With PBEsol, we obtain for Zn2STe (R3m) a shear modulus (Hill average) of 27.18 GPa, a Young's modulus (Hill average) of 70.82 GPa, an elastic constant C11 of 101.0 GPa, an elastic constant C12 of 39.40 GPa and an elastic constant C13 of 35.69 GPa.
Calculations on ZnMn2Te4 (Fd-3m) (-0.75% biaxial strain in the (111) plane) with CHGNet 0.3.0 (machine-learned potential) yield an energy relative to the unstrained cell of 0.259 meV/atom and a mean in-plane stress, positive in tension of -0.190 GPa.
Calculations on K4AsI (I4/mmm) with PET-OMAD-S (machine-learned potential) yield an energy of formation of -0.6 eV per atom.
Calculations on monteponite (cadmium oxide) (at 8 GPa) with PBE yield a density of states within about 0.2 eV of the Fermi level of 0.036 states/eV per atom.
Calculations on CsCl-type ScPt with PBE yield a bulk modulus of 136 GPa.
With PBE, we obtain for TaWMoN3 (R3) a computed band gap of 0.0 eV.
With PBE0, we obtain for wurtzite mercury selenide (on the lattice of CdSe) a computed band gap of 0.0 eV. Experimentally, unstrained HgSe (F-43m) has a band gap of 0.0 eV (zero-gap material).
Calculations on BaK3 (Fm-3m) with PW91 (remark: doubtful) yield a mean Fermi velocity of 4.513 10⁵ m/s.
Calculations on NaInSi2O6 clinopyroxene with PBEsol yield a mean distance from the In site to its 6 nearest neighbours of 2.152 Å.
With TPSS, we obtain for GeSiO4 (P2_1) (-2.4% biaxial strain in the (100) plane) a mean electron mass of 0.59 electron masses.
Calculations on Cd5S2SeTe2 (I-4m2) (-2.4% uniaxial strain along [001]) with PBE yield an energy relative to the unstrained cell of 1.276 meV/atom and a uniaxial stress, positive in tension of -0.549 GPa.
With PET-OMAD-S (machine-learned potential), we obtain for TaVN2 (P-6m2) a shear modulus (Hill average) of 215.4 GPa, a Young's modulus (Hill average) of 525.0 GPa, an elastic constant C11 of 576.9 GPa, an elastic constant C12 of 159.3 GPa, an elastic constant C13 of 148.6 GPa and an elastic constant C33 of 749.6 GPa.
Calculations on Hg5STe4 (R3m) with PBE yield a volume of 35 Å³ per atom.
Calculations on Ge4S2SeTe (Pm) (+2% biaxial strain in the (001) plane) with LDA (VWN) yield a computed band gap of 0.7 eV.
With PBE, we obtain for Cu2InGaS4 (I-4) a density of 4.456 g/cm³, a mean distance to the nearest neighbour of 2.345 Å, a lattice constant a of 5.471 Å, a lattice constant c of 10.95 Å and a mean distance from the S site to its 4 nearest neighbours of 2.372 Å.
With PBE, we obtain for CSi3 (P-4m2) (at 6 GPa) a lattice constant a of 3.385 Å, a lattice constant c of 4.966 Å, a density of 2.809 g/cm³, a mean distance to the nearest neighbour of 2.035 Å, a shortest distance from Si to its first shell of neighbours of 1.962 Å and a longest distance from Si to its first shell of neighbours of 2.256 Å.
Calculations on GeSi2N4 (P2_1/m) (+1% uniaxial strain along [001], other dimensions held) with SevenNet-0 (machine-learned potential) yield an energy relative to the unstrained cell of 1.246 meV/atom and a uniaxial stress, positive in tension of 3.537 GPa.
With PBEsol, we obtain for InBSb2 (P3m1) (+1.6% biaxial strain in the (11-20) plane, other dimensions held) (remark: doubtful) an energy relative to the unstrained cell of 5.623 meV/atom.
With PBEsol, we obtain for ScLuF6 (P2/m) a volume of 13 Å³ per atom.
With PBEsol, we obtain for rock-salt lanthanum arsenide (Fm-3m) a volume of 29 Å³ per atom. When it is measured, the volume is 28.72 Å³/atom (diffraction).
Calculations on HgZn3S2Se2 (Pmm2) with r2SCAN yield a lattice constant a of 3.969 Å, a lattice constant b of 3.996 Å, a lattice constant c of 11.42 Å, a density of 5.672 g/cm³ and a mean distance to the nearest neighbour of 2.406 Å.
Calculations on W3MoS2Se6 (P3m1) (-1.6% biaxial strain in the (0001) plane) with CHGNet 0.3.0+D3(BJ) (machine-learned potential) yield an energy relative to the unstrained cell of 6.266 meV/atom and a mean in-plane stress, positive in tension of -3.114 GPa.
Calculations on LiCrS2 (P-3m1) with CHGNet 0.3.0 (machine-learned potential) (remark: not the ground state) yield a shear modulus (Hill average) of 24.85 GPa, a Young's modulus (Hill average) of 65.60 GPa, an elastic constant C11 of 107.9 GPa, an elastic constant C12 of 50.61 GPa, an elastic constant C13 of 37.06 GPa and an elastic constant C33 of 86.93 GPa.
Calculations on Pb3Se2Te (Immm) (-2.4% uniaxial strain along [010]) with PBE yield a hole mass (harmonic mean over directions) of 0.117 m_e, an energy relative to the unstrained cell of 6.891 meV/atom and a uniaxial stress, positive in tension of -3.011 GPa.